Simulation summary

r2SCAN+D4 run on KNa2CdH5 in #71, using the KNa2MgH5 cell parameters finished: static dielectric constant = 13
PBEsol run on KYS2 in #160 finished: static dielectric constant = 12
r²SCAN run on In2TeS4 in #87 finished: static dielectric constant = 17
PBEsol run on SrCuInS3 in #63 (remark: doubtful) finished: static dielectric constant = 21
r²SCAN run on tetragonal CaWO4 finished: static dielectric constant = 10; vs experiment: static permittivity 10 (ceramic, microwave frequency)
r²SCAN run on HfSn2GeO8 in #35 finished: static dielectric constant = 15
PBEsol run on InAl2P2N in #44 (remark: doubtful) finished: static dielectric constant = 13
r²SCAN run on M-type LuTaO4, -0.8% (001) biaxial strain finished: static dielectric constant = 19; vs experiment: unstrained LuTaO4 (M'-type fergusonite, P2/a, P2/c): static permittivity 16.2 (ceramic, 300 K, infrared reflectivity fit)
PBEsol run on K3H2F in #164 finished: static dielectric constant = 7
r²SCAN run on Li2O in #136, -3.6% (110) biaxial strain finished: static dielectric constant = 7; vs experiment: Li2O (Fm-3m): static permittivity 8.06 (by infrared reflectivity, on a single crystal)
PBEsol run on BeZn4Te5 in #119 finished: static dielectric constant = 11
PBEsol run on KAgZn3SO3 in #8 (remark: doubtful) finished: static dielectric constant = 17